Simulation summary

DFT (PBEsol) gives the hexagonal indium mononitride (10-10) surface (slab thickness = 12.3 Å) a theoretical minimum vertical band gap of 0.196 eV. When bulk InN (P63mc) is measured, the band gap is 0.7 eV (photoluminescence). WC gives Y_{Ca} (next to 1 Ca, 12 Mg and 3 Sr) in SrCa3Mg8 intermetallic [P3m1, No. 156] (substitution level 1/9) (remark: doubtful: it includes the strain energy of another functional's geometry) an energy of substitution of 0.26 eV. MACE-MPA-0+D3(BJ) (machine-learned potential) predicts that the (11-20) surface of MgInAlO4 [R3m] (4.9 Å film) has an E_surf of 1.46 J m-2. DFT (PBE) predicts that the silver diphosphide (001) surface [P21/c, No. 14] (slab thickness = 14.5 Å) has an ionization potential (IP) of 5.15 eV. PET-OMat-S (machine-learned potential) predicts that Sn_{Al} (site 1 of 3) in aluminum(III) oxide [R-3, No. 148] (substitution level 1/16) has an energy of substitution of 6.20 eV. r2SCAN meta-GGA gives V_{S}^0 in rock-salt cadmium monosulfide (S-rich environment, 32 atoms per supercell) an E_f of 3.04 eV. HSE06 hybrid DFT predicts that V_{Te}^0 (next to 2 Bi and 1 Sb) in a sheet of BiSbSeTe2 (simulation box of 20 atoms) (remark: doubtful) has an electron affinity of 4.08 eV. r2SCAN meta-GGA predicts that the WVGe2Si2 (110) surface [P4/mmm, No. 123] (slab thickness = 4.6 Å) has an E_surf of 1.78 J m-2. DFT (PBE) gives the (10-11) surface plane of Fe2Ni intermetallic [P-3m1, No. 164] (slab thickness = 4.0 Å) a work function φ of 4.58 eV. GFN1-xTB (tight binding) gives As_{Ge} (site 2 of 5) in SiGe7 [Amm2, No. 38] (substitution level 1/28) a theoretical energy of the lowest unoccupied state relative to the highest occupied state of 0.000 eV. PBE+D3(BJ) predicts that S_{Sn}^0 in SnTiS3Se [P3m1, No. 156] (24-atom supercell, elemental reference states) has an E_f of 2.54 eV. SevenNet-l3i5 (machine-learned potential) gives Hf3Zr2C5 (hafnium zirconium carbide) [Immm, No. 71] a bulk modulus B0 of 232 GPa. PET-OMAD-S (machine-learned potential) predicts that Mo_{Al}^0 in A15 AlMo3 (Mo-rich environment, 32 atoms per supercell) has an E_f of 0.64 eV. PBE+D3(BJ) predicts that V_{S}^0 in HfSSe [P3m1, No. 156] (+1.5% biaxial strain in the (0001) plane, 27-atom supercell) has an average outward relaxation of the first-neighbor shell around the defect of 0.343 angstrom and a maximum atomic displacement in the host lattice of 0.343 angstrom. DFT (PBEsol) predicts that Cu3AgO2 (copper silver oxide) [R-3m, No. 166] has a formation energy of -0.35 eV atom⁻¹. MS2 gives Bi2Se2IBr [Pmn21, No. 31] (remark: doubtful: it relaxed to a cell whose proportions differ from the given one's by over 8%) an average volume per atom of 33.1 Å^3/atom. DFT-LDA predicts that the Mg4SSe3 (11-20) surface [R3m, No. 160] (slab thickness = 10.3 Å) has an ionization potential (IP) of 6.36 eV. DFT-LDA predicts that Br substituting for Te (3-fold site) in Al2Bi2Te3 [R-3m] (1 in 12) (remark: doubtful: it includes the strain energy of another functional's geometry) has an energy of substitution of -0.95 eV. r2SCAN+D3(BJ) predicts that Cl substituting for Te (site 1 of 6) in W3MoS2Te6 [Pm] (8.33% Cl) has a D(E) averaged from about 0.4 eV below to about 0.4 eV above EF of 0.217 states/eV per atom. DFT (PBEsol) gives the rock-salt scandium monobismuthide (001) surface (slab thickness = 11.9 Å) an E_surf of 0.57 J m-2. DFT-LDA predicts that In2Ga2BAlAs6 [Cm, No. 8] has an excess enthalpy over a mechanical mixture of Cm In2Ga3AlAs6 and Cm In2B3AlAs6 of 9.110 meV/atom. SevenNet-l3i5 (machine-learned potential) predicts that the Cd3SSeTe (100) surface [Imm2, No. 44] (slab thickness = 4.4 Å) has an E_surf of 0.20 J m-2. DFT (PBE) predicts that V_{P}^0 in ZnGePAs [R3m, No. 160] (28-atom supercell, elemental reference states) has an E_f of 1.11 eV. r2SCAN meta-GGA gives the (010) surface plane of HfTa2NbO8 (hafnium tantalum niobium oxide) [Imm2, No. 44] (slab thickness = 10.5 Å) a D(E) averaged from about 0.2 eV below to about 0.2 eV above EF of 0.362 states/eV per atom.